Computed values

rev-vdW-DF2 predicts that AlScCO [R-3m, no. 166] has a volume of 11.7 A^3/atom. Experiment gives it a volume of 11.55 Å³/atom (293 K, diffraction).
r2SCAN+U with independent particles and r2SCAN+U's gap, where absorption reaches 1 per μm gives NaFeO2 [P41212] (remark: by direct transitions alone, 0.05 eV above the indirect gap) a photon energy at α = 1 × 10⁴ cm⁻¹ of 3.57 eV.
HSEsol gives Mg3Ge9B36C [R3m] a calculated E_gap of 1.67 eV.
r2SCAN+rVV10 predicts that Bi2OS2 [P4/nmm] has a largest eigenvalue of κ_lat (r2SCAN, phonon BTE, T = 300 K) of 3.89 W/m·K.
r2SCAN gives rubidium lead oxide (Rb2PbO3) [Cmc21, no. 36] a formation energy per atom of -1.35 eV/atom.
r2SCAN predicts that Ag3TiSe4 [P-43m] has a crystal density of 4.76 g/cm³, an E_compound − E_competing phases of 47 meV/atom, a cohesive energy (E_coh) of 3.44 eV/atom and a N(EF) of 0.58 per eV per atom.
r2SCAN predicts that Cd5SeS4 [R3m, no. 160] has a crystal density of 4.90 g/cm³, an E_compound − E_competing phases of 7 meV/atom and a cohesive energy (E_coh) of 2.76 eV/atom.
Meep, on r2SCAN+rVV10 predicts that cesium gold phosphide (CsAuP) [Cmce, no. 64] (gap: own, wavelength: 193, period: 100, width: 30, height: 150) has an extinction ratio of the wire grid at 193 nm of 13.7 dB and a 193 nm transmittance as a wire-grid polarizer of 25 %.
r2SCAN+rVV10 with independent particles and HSE06's gap predicts that Ag2HgSiTe4 [I-42m] has a polarization-dependent absorption edge shift of 0.16 eV, a high-frequency dielectric constant ε∞ in the independent-particle approximation of 10.79, a theoretical maximum solar cell efficiency for a film 500 nm thick of 21.5 % and an absorption coefficient at 589 nm of 20.58 per μm.
r2SCAN predicts that sodium actinium sulfide (NaAcS2) [R-3m, no. 166] has a formation energy per atom of -2.10 eV/atom.
r2SCAN+rVV10 predicts that Ra3SbO [Pm-3m, no. 221] has a shear modulus of 20 GPa and a Young's modulus of elasticity of 52 GPa.
HSE06+D3 predicts that NbBr2Cl2 [Immm, no. 71] has a net magnetization of 0.00 μ_B/atom.
r2SCAN predicts that strontium tantalum niobium oxide (Sr2TaNb4O9) [P4/mmm, no. 123] has a minimum plasma energy over polarizations of 0.91 eV, an intermediate-to-maximum principal plasma frequency ratio of 1, a solar absorptance of a flat surface of 62 %, a visible light transmission (VLT) at 10 nm film thickness of 48 %, a negative of the ratio of the real to the imaginary part of the permittivity at 633 nm of 0.00 and a reflectance at 633 nm of 31 %.
Boltzmann transport at a constant relaxation time (r2SCAN's bands fitted to HSE06's, with spin-orbit coupling) predicts that 1T-SnSe2 [P-3m1] (temperature: 900, bands: hse06, doping: 19) has a p-type Seebeck coefficient S (10¹⁹ cm⁻³, 900 K, CRTA) of 525 uV/K, a hole inertial (conductivity) effective mass at 900 K for p = 10¹⁹ cm⁻³ of 0.84 m0, a Nv*K* (p-type, 10¹⁹ cm⁻³, 900 K) of 3.8, a power factor S²σ at optimal hole doping at 900 K for a relaxation time of 10 fs of 76.1 μW/(cm K²), a (S²σ)_max for hole doping along the highest-PF axis (CRTA, τ = 10 fs, T = 900 K) of 81.5 μW/(cm K²) and a p-type PF_best/PF_worst at 900 K and the optimal doping for the best axis of 1.3.
r2SCAN, Reuss's bound at 300 K predicts that thulium manganese germanide (TmMnGe) [Pnma, no. 62] has a r2SCAN Reuss-averaged bulk modulus at 300 K of 83.5 GPa.
r2SCAN predicts that a (-112) slab of hafnium tin oxide (Hf3SnO8) [P-1, no. 2] has an ionization energy of 6.77 eV.
r2SCAN+U gives CuCl2O6 [P21, no. 4] a volume of 13.9 A^3/atom.
r2SCAN predicts that Ti5Rh6Cu [Immm] has a formation energy per atom of -0.76 eV/atom.
r2SCAN predicts that gugiaite (BeCa2Si2O7) has a volume of 11.4 A^3/atom. In the lab, BeCa2Si2O7 (P-421m) shows a volume of 11.50 Å³/atom (diffraction).
AMSET (on HSE06's bands) predicts that Cs2WSe4 [Pnma] has a μe in the photodiode of 4.0 cm²/Vs and a hole mobility in the photodiode of 3.3 cm²/Vs.
r2SCAN gives intermetallic Mn3Pt [P63/mmc, no. 194] a largest site-resolved magnetic moment of 3.95 Bohr magnetons, a μ_0M_s of 0.73 T, a Fermi-level spin polarization magnitude of 22 % and an energy gain of the FM state over the most stable alternative spin configuration of -209 meV per magnetic atom. In experiments on Mn3Pt (Pm-3m), the ordered moment is 3 μB (for Mn, 77 K, neutron powder diffraction).
r2SCAN+rVV10 predicts that SrLuCuS3 [Cmcm] has a formation energy per atom of -1.94 eV/atom.
phonons alone in PBEsol, at 300 K predicts that Sc2ZrN3 [Immm] has an electron mean free path λ (300 K) of 13.6 nm.
the bands' velocities (r2SCAN, with PBEsol's spin-orbit correction) gives intermetallic TaMo4 [I4/mmm, no. 139] a plasma frequency ωp (r²SCAN, with any spin-orbit correction) of 6.27 eV.